Calculated properties

V₅MnFe₄ (P4/mmm); PBEsol+DMFT; largest long-lived d-shell local moment in the paramagnetic state: 0.750 μ_B; max. instantaneous d moment: 1.881 μ_B; quasiparticle mass renormalization: 1.793
Sc₃IrO₆ (R-3), +1% biaxial strain parallel to (0001); r2SCAN meta-GGA; volume: 11.9 Å^3/atom
SiP₂O₆F₂ (P-3); GLLB-SC; calculated electronic band gap: 10.69 eV
C₂H₆N₄Se₂ (P2₁/c), +0.5% biaxial strain parallel to (001); r2SCAN+D3(BJ); cell length a: 6.281 Å; unit-cell parameter b: 4.739 Å; cell length c: 11.89 Å; mass density: 2.553 g/cm3; average nearest-neighbor distance: 1.184 Å; shortest C–neighbor distance in the first coordination shell: 1.313 Å
La₂Pd₂Sn (P4/mbm), keeping the U₂Pd₂Sn lattice; r2SCAN meta-GGA; D(E) averaged from about 0.2 eV below to about 0.2 eV above EF: 0.524 states/eV per atom
B2 MgLa (Pm-3m); HSE12+SOC; D(E) averaged from about 0.2 eV below to about 0.2 eV above EF: 0.843 states/eV per atom; average vF: 3.982 10⁵ m/s; isotropic shear modulus μ (Hill approximation): 22.48 GPa; aggregate Young's modulus Y (VRH): 55.15 GPa; elastic modulus C11: 47.57 GPa; elastic modulus C12: 26.64 GPa
Co6PtNi2 (P-3m1); GGA-PBEsol; D(E) averaged from about 0.2 eV below to about 0.2 eV above EF: 0.900 states/eV per atom; spin polarisation near the Fermi level: -65.24 %; maximum local spin moment: 1.747 μ_B
Ca₆AlSnO₂ (Fm-3m), (001) in-plane biaxial strain of +3%, no out-of-plane cell relaxation; r2SCAN meta-GGA; average nearest-neighbor distance: 2.652 Å; shortest Sn–neighbor distance in the first coordination shell: 3.464 Å; longest Sn bond length in the first coordination shell: 3.515 Å
ZrP₂O₆Cl₂ (P-3m1); SevenNet-0+D3(BJ) (machine-learned potential); elastic modulus C44: 26.43 GPa; νH: 0.186
MnPdPtO₆ (P-31c), spins antiparallel between neighbouring (0001) planes; SCAN+rVV10; volume: 11.0 Å^3/atom
rock-salt LaS; GGA-PBEsol (remark: doubtful); average vF: 7.042 10⁵ m/s
Li2CN2 (I4/mmm); AM05; calculated electronic band gap: 3.85 eV
ZrGa₂F₈ (C2/m); GW (G0W0@r2SCAN); calculated electronic band gap: 7.23 eV
Y6Te2S (C2/m); r2SCAN meta-GGA (remark: doubtful: the cell's symmetry or starting geometry may have kept it from a lower structure); formation enthalpy: -1.11 eV atom⁻¹
Bi₂Te₃ (C2/m); rev-vdW-DF2; volume: 34.0 Å^3/atom [expt.: Bi2Te3 (R-3m): volume 33.95 Å³/atom (diffraction)]
CdH2F4 (Fddd); GGA-PBEsol; static relative permittivity: 8.5